First-principles data

r²SCAN+rVV10 predicts that hexagonal Ba$_{3}$HfBi$_{5}$ [No. 193] has a cell volume per atom of 34.6 A^3/atom.

GGA-PBEsol predicts that B<sub>3</sub>Ir<sub>4</sub>Zn [Pmmm] has a cell volume per atom of 11.7 A^3/atom.

r²SCAN gives NaBe2(BO3)F2 [R32] a cell volume per atom of 10.1 A^3/atom. In the lab, NaBe2(BO3)F2 (C2) shows a volume of 10.66 Å³/atom (diffraction).

r²SCAN+rVV10 predicts that TlSbAs4S2 [Pc] has a cell volume per atom of 25.3 A^3/atom.

r²SCAN gives La2ReOs3 [P63/mmc] a cell volume per atom of 19.3 A^3/atom.

r²SCAN gives AcTeBr [Pmmn] a cell volume per atom of 43.9 A^3/atom.

r²SCAN predicts that tetragonal TcRh$_{5}$ [No. 123] has a cell volume per atom of 13.8 A^3/atom.

r²SCAN predicts that tetragonal MgPt [No. 123] has a cell volume per atom of 15.4 A^3/atom.

r²SCAN gives huntite-type holmium aluminum borate a cell volume per atom of 8.9 A^3/atom. When it is measured, the volume is 9.00 Å³/atom (100 K, diffraction).

r²SCAN+rVV10 gives VO(AsO4) [C2/m] a cell volume per atom of 13.3 A^3/atom. In the lab, VO(AsO4) (P21/c) shows a volume of 11.92 Å³/atom (298 K, diffraction).

r²SCAN predicts that ScPO4 [Cmcm] has a cell volume per atom of 11.8 A^3/atom. Measurements on ScPO4 (I41/amd) find a volume of 10.43 Å³/atom (diffraction).

r²SCAN+rVV10 predicts that orthorhombic stannous bromide [No. 62] has a cell volume per atom of 30.8 A^3/atom.

r²SCAN predicts that rhombohedral LiYSe [No. 166] has a cell volume per atom of 22.9 A^3/atom.

r²SCAN gives Li<sub>2</sub>PRb [Pmmn] a cell volume per atom of 23.4 A^3/atom.

r²SCAN gives Li5TaSi2O9 [P4mm] a cell volume per atom of 10.7 A^3/atom.

r²SCAN gives monoclinic Rb$_{2}$ZnGeO$_{4}$ [No. 7] a cell volume per atom of 16.5 A^3/atom.

r²SCAN+rVV10 predicts that monoclinic CsInSbBr$_{7}$ [No. 8] has a cell volume per atom of 36.1 A^3/atom.

r²SCAN predicts that orthorhombic ThBiSb [No. 62] has a cell volume per atom of 31.0 A^3/atom.

r²SCAN predicts that cubic Sr$_{2}$PdCuH$_{6}$ [No. 225] has a cell volume per atom of 10.8 A^3/atom.

r²SCAN gives cubic Cs$_{2}$KBi [No. 216] a cell volume per atom of 47.1 A^3/atom.

r²SCAN predicts that hexagonal PrPdP [No. 194] has a cell volume per atom of 20.6 A^3/atom.

r²SCAN+rVV10 predicts that orthorhombic Ho$_{2}$CuSn$_{2}$Sb$_{2}$ [No. 38] (non-spin-polarized) has a cell volume per atom of 24.5 A^3/atom.

r²SCAN+rVV10 gives UV2O8 [C2/m] (no spin) a cell volume per atom of 12.7 A^3/atom. Measurements on UV2O8 (Pnma) find a volume of 15.90 Å³/atom (diffraction).

r²SCAN+rVV10 predicts that Tl2PtSiSe4 [I4/mcm] has a cell volume per atom of 25.7 A^3/atom.